Calculated properties

Within rev-vdW-DF2, TaW6Mo (R-3m) (remark: doubtful: it includes the strain energy of another functional's geometry) is found to have an E<sub>form</sub> of -0.05 eV atom⁻¹.

Within r²SCAN, RhCu (P-6m2) (remark: doubtful) is found to have a total magnetic moment per atom of 0.32 μ_B/atom.

RbZrBr<sub>3</sub> (rubidium zirconium bromide) (P6<sub>3</sub>/mmc, #194) (+4.5% [1-100]/[11-20] shear strain) was studied in AM05, where its density of states within about 0.2 eV of the Fermi energy equals 0.471 states/eV per atom.

Nb<sub>5</sub>N<sub>6</sub> (niobium nitride) (P6<sub>3</sub>/mcm, #193) (biaxially strained by -1.5% in the (11-20) plane) was studied in LDA, where its lattice strain Δd/d<sub>0</sub> of the (11-20) planes equals 1.061 %.

Within PBEsol, Li<sub>2</sub>HfO<sub>3</sub> (lithium hafnium oxide) (C2/m, #12) (biaxially strained by +1% in the (001) plane) is found to have a calculated VBM–CBM gap of 3.98 eV.

Within SevenNet-l3i5 (machine-learned potential), the Li-Au-Sn compound Li<sub>2</sub>AuSn (F-43m, #216) (biaxially strained by -1.2% in the (111) plane) is found to have a cell volume per atom of 17.3 Å3/atom. Measurements on unstrained Li2AuSn (F-43m) find a volume of 16.68 Å³/atom (diffraction).

Within PBEsol, Mg<sub>4</sub>CuO<sub>5</sub> (magnesium copper oxide) (I4/mmm, #139) (biaxially strained by +1% in the (001) plane) is found to have a lattice strain Δd/d<sub>0</sub> of the (001) planes of -0.751 %.

Within B3LYP, TiSi<sub>3</sub>O<sub>8</sub> (P-4m2, #115) (uniaxial strain ∥ [001]: +2%) is found to have a calculated VBM–CBM gap of 6.17 eV.

Within PBE+D3(BJ), MgCl2 (Ibam) (remark: doubtful) is found to have a lattice parameter b of 7.674 Å.

α-quartz GeO<sub>2</sub> (P3<sub>2</sub>21, #154) was studied in PET-OMat-S (machine-learned potential), where its cell volume per atom equals 14.4 Å3/atom. As measured, it has a volume of 13.53 Å³/atom (diffraction).

RbMoRuAs<sub>2</sub> (rubidium molybdenum ruthenium arsenide) (I-4m2, #119) was studied in PBEsol, where its density of states within about 0.2 eV of the Fermi energy equals 0.602 states/eV per atom.

Within SevenNet-0 (machine-learned potential), the Mn-Fe-Pd-Ni compound MnFePdNi (P4mm, #99) is found to have a second-order elastic constant C<sub>44</sub> of 51.87 GPa, a Poisson's ratio from the Hill-averaged bulk and shear moduli of 0.279, an aggregate compressional wave velocity V<sub>P</sub> of 4.212 km/s, a v<sub>t</sub> (polycrystal) of 2.334 km/s and an elastic Debye temperature θ<sub>D</sub> of 328.8 K.